Within LDA, Ba2TiTaO6 [Fm-3m] is found to have a formation energy from the elements of -3.47 eV atom⁻¹.
PtV$_5$ [No. 65] (cell parameters taken from V$_5$Ni) was studied in v2-sregTM, where its near-Fermi-level density of states (DOS, window half-width ≈ 0.2 eV) equals 0.798 states/eV per atom.
Within AK13, elpasolite CuKCs$_2$F$_6$ (biaxially strained by -0.8% in the (111) plane) is found to have a magnetization M of 0.20 μ_B/atom.
Within HSE06, Zn$_2$CdSeTe$_2$ [No. 3] (uniaxially strained by -1.2% along [010]) is found to have a longest Te–neighbour distance in the first coordination sphere of 2.839 Å and an average Poisson strain of 0.416 %.
Within HSE06, Ga$_3$WHf$_2$ [No. 166] is found to have a near-Fermi-level density of states (DOS, window half-width ≈ 0.2 eV) of 0.405 states/eV per atom, an isotropic shear modulus μ (Hill approximation) of 95.04 GPa, an E$_{VRH}$ of 237.4 GPa, a C$_{11}$ of 262.6 GPa, a C$_{12}$ of 92.86 GPa and a C$_{13}$ of 106.5 GPa.
Within HSE06, WNbVC$_3$ [No. 107] is found to have a near-Fermi-level density of states (DOS, window half-width ≈ 0.2 eV) of 0.351 states/eV per atom, an isotropic shear modulus μ (Hill approximation) of 216.0 GPa, an E$_{VRH}$ of 534.1 GPa, a C$_{11}$ of 667.0 GPa, a C$_{12}$ of 257.5 GPa and a C$_{13}$ of 151.9 GPa.
A15 AuTa$_3$ (uniaxially strained by +1% along [001]) was studied in PBEsol, where its near-Fermi-level density of states (DOS, window half-width ≈ 0.2 eV) equals 1.471 states/eV per atom, its strain energy equals 1.799 meV atom⁻¹ and its σ (uniaxial, tension positive) equals 3.451 GPa.
Ni2CuAl [P4/mmm] was studied in HSE06, where its theoretical E$_{gap}$ equals 0.00 eV.
Measurements on ZnCdSe2 (alloy, F-43m) find a band gap of 2.1 eV (experimental value quoted from Adachi's 2009 compilation). Within DSH, ZnCdSe$_2$ [No. 8] is found to have a theoretical direct band gap of 2.288 eV.
MoW$_3$Se$_8$ [No. 187] (biaxially strained by +2.4% in the (0001) plane) was studied in rVV10, where its lowest ω$_{opt}$(Γ) (< 0 if imaginary) equals 14.21 cm-1.
AlInSb$_2$ [No. 31] was studied in PBEsol, where its lowest ω$_{opt}$(Γ) (< 0 if imaginary) equals 27.62 cm-1, its mean κ$_{lat}$ (T = 300 K) equals 9.278 W/m·K and its mean κ$_{lat}$ of the monoisotopic crystal at T = 300 K equals 9.335 W/m·K.
Al$_3$InAs$_3$N [No. 6] was studied in PET-MAD-S 1.6 (machine-learned potential) (remark: without LO-TO splitting), where its highest-frequency Γ mode without LO–TO splitting equals 615 cm-1.
Within PBEsol, Ta2NbMoP4 [Pmm2] is found to have a lowest ω$_{opt}$(Γ) (< 0 if imaginary) of 118.6 cm-1, a λ$_{ep}$ of 0.215 and an electronic mean free path at T = 300 K of 10.20 nm.
TiBi$_2$PbO$_6$ [No. 146] was studied in HSE06, where its mean atomic volume equals 15.6 Å³/atom.
Within PBEsol, Ag2Cd2I5Cl [Cm] (remark: doubtful) is found to have a harmonic average of the effective mass of holes over crystal directions of 0.762 m0.
Within r²SCAN, BeCdSn2P4 [I-4] (remark: without LO-TO splitting) is found to have a highest-frequency Γ mode without LO–TO splitting of 517 cm-1.